Calculated properties

At the PBEsol level, ZrTiSi2 (space group Pmc21) shows a heat of formation of -0.9 eV/atom.
According to MACE-MPA-0+D3(BJ) (machine-learned potential), Hg2SeTe (space group R3m) (+1% (10-10) biaxial strain) has a V/N of 33 Å^3/atom.
According to HSE06@PBE, Ga3LuO6 (space group Cm) has a calculated minimum direct band gap of 4.505 eV.
According to r2SCAN, La3O6Sc (space group Cm) has a V/N of 16 Å^3/atom.
At the PBE level, GaBP2 (space group R3m) (+0.8% biaxial strain in the (0001) plane) shows a wavenumber of the lowest-lying optical phonon at the Brillouin zone centre (negative if imaginary) of 129.3 cm⁻¹.
At the PBE level, CuAu-ordered AlAs2Ga (remark: doubtful) shows a static εr of 14.
According to MACE-MPA-0 (machine-learned potential), ZrO2 (space group Pbcn) has a V/N of 13 Å^3/atom. When ZrO2 (P21/c) is measured, the volume is 11.70 Å³/atom (diffraction).
At the PBE level, Al5NbTi2 (space group Pmm2) (-1% (100) biaxial strain) shows a V/N of 16 Å^3/atom.